{"compound": "O₈Zn₂Zr₃", "space_group": "C2/m", "method": "DFT-r2SCAN", "calculated band gap [eV]": 3.87}
{"compound": "As₂Ba₃S₈", "space_group": "P3̄m1", "system": "+1.5% biaxial strain in (0001), no Poisson relaxation", "method": "DFT-PBEsol", "calculated band gap [eV]": 0.97}
{"compound": "S₄SnZr", "space_group": "P4̄m2", "system": "-3% [001] uniaxial strain, lateral dimensions fixed", "method": "DFT-HSE06", "calculated band gap [eV]": 1.83}
{"compound": "FH₅Rb₂Sn", "space_group": "I4mm", "system": "uniaxial [100] strain of +1.5%", "method": "DD-r2SCANH", "calculated band gap [eV]": 4.49}
{"compound": "PbMn2N3", "space_group": "Cmcm", "method": "DFT (LDA)", "calculated band gap [eV]": 0.00}
{"compound": "anatase (O₂Ti)", "method": "revM06", "calculated band gap [eV]": 5.81, "observed": "band gap 3.3 eV (anatase)"}
{"compound": "Mg₃S₂Te", "space_group": "P3̄m1", "system": "uniaxial [112̄0] strain of -2%", "method": "DFT-PBEsol", "calculated band gap [eV]": 0.00}
{"compound": "ordered Y₂Co₂In₀.₅Ga₀.₅", "space_group": "C2", "system": "FM", "method": "DFT-HSE06", "calculated band gap [eV]": 0.00}
{"compound": "Fe₁₃Ge₃", "space_group": "Pm3̄m", "system": "uniaxial [110] strain of +1.5%", "method": "HSEsol", "calculated band gap [eV]": 0.00}
{"compound": "C₄H₆I₂N₂Zn", "space_group": "Cmcm", "system": "at p = 2 GPa", "method": "DD-PBE0+SOC", "calculated band gap [eV]": 5.98}
{"compound": "MgTe", "space_group": "F4̄3m", "method": "DFT-PBEsol", "calculated band gap [eV]": 2.37, "observed": "band gap 3.5 eV (quoted in the Experimental column of Table 1)"}
{"compound": "Mg2C3", "space_group": "Pnnm", "method": "HLE17", "calculated band gap [eV]": 2.24}
{"compound": "Au2HgSiSSe3", "space_group": "Cm", "method": "r2SCAN+D3(BJ)", "calculated band gap [eV]": 1.04}
{"compound": "HfSiO4", "space_group": "F-43m", "system": "-1.2% uniaxial strain along [110]", "method": "DD-RSH-CAM", "calculated band gap [eV]": 9.49, "observed": "unstrained HfSiO4 (amorphous): band gap 6.0 eV"}
{"compound": "C₂₃H₁₂F₃NO₆S₄", "space_group": "P1̄", "system": "at p = 2 GPa", "method": "RS-DDH", "calculated band gap [eV]": 2.21}
{"compound": "Ni4Cu5Sn3", "space_group": "P3m1", "system": "on the lattice of Ni4Cu5Al3", "method": "DFT-HSE06", "calculated band gap [eV]": 0.00}
{"compound": "ordered In₀.₅Al₀.₅P₀.₅Sb₀.₅", "space_group": "P4̄m2", "system": "fixed GaAlPSb cell", "method": "DFT-HSE06", "calculated band gap [eV]": 0.86}
{"compound": "Ir₂PdSi₂", "space_group": "P3̄m1", "method": "DFT-HSE06", "calculated band gap [eV]": 0.00}
{"compound": "ordered Zr₀.₇₅Ti₀.₂₅Sb", "space_group": "P3̄m1", "method": "DFT-PBEsol", "calculated band gap [eV]": 0.00}
{"compound": "Y2Mn2Ga2B", "space_group": "C2/m", "method": "DFT-PBEsol", "calculated band gap [eV]": 0.00}
{"compound": "ordered MoTe₀.₂₅S₁.₇₅", "space_group": "R3m", "method": "GFN1-xTB (tight binding)", "remark": "doubtful: it relaxed to a cell whose proportions differ from the given one's by over 8%", "calculated band gap [eV]": 0.99}
{"compound": "Li2TaNbO6", "space_group": "Imm2", "method": "DD-r2SCANH", "calculated band gap [eV]": 4.92}
{"compound": "ordered Ga₀.₅In₀.₅P₀.₅As₀.₅", "space_group": "I4̄m2", "method": "evGW@r2SCAN", "calculated band gap [eV]": 1.10}
{"compound": "MoO₅Pb₂", "space_group": "I4mm", "method": "DD-r2SCANH", "calculated band gap [eV]": 4.11, "observed": "MoO5Pb2 (C2/m): band gap 4.25 eV (single crystal, optical absorption edge)"}
{"compound": "1T-CCl₂Lu₂", "space_group": "P3̄m1", "method": "HISS", "calculated band gap [eV]": 2.02}
{"compound": "Ca2LaNbO6", "space_group": "C2/m", "method": "GW (G0W0 from r2SCAN)", "calculated band gap [eV]": 4.68}
{"compound": "Ta3Mn8Mg", "space_group": "P3m1", "method": "GAM", "calculated band gap [eV]": 0.00}
{"compound": "MoOs₃", "space_group": "Pmmn", "method": "HSE12s+SOC", "calculated band gap [eV]": 0.00}
{"compound": "C₂CrN₂Nb₃", "space_group": "P3m1", "system": "FM", "method": "DFT-r2SCAN", "calculated band gap [eV]": 0.00}
{"compound": "WPt2Co", "space_group": "Cmcm", "method": "DFT (LDA)", "calculated band gap [eV]": 0.00}
{"compound": "SeZn", "space_group": "R3̄m", "method": "B3LYP", "calculated band gap [eV]": 2.92, "observed": "SeZn (phase not stated): band gap 2.8 eV (77 K)"}
{"compound": "Al₃CuTi₂", "space_group": "P6₃/mmc", "system": "under +3.6% shear between [112̄0] and [0001]", "method": "DFT-HSE06", "calculated band gap [eV]": 0.00}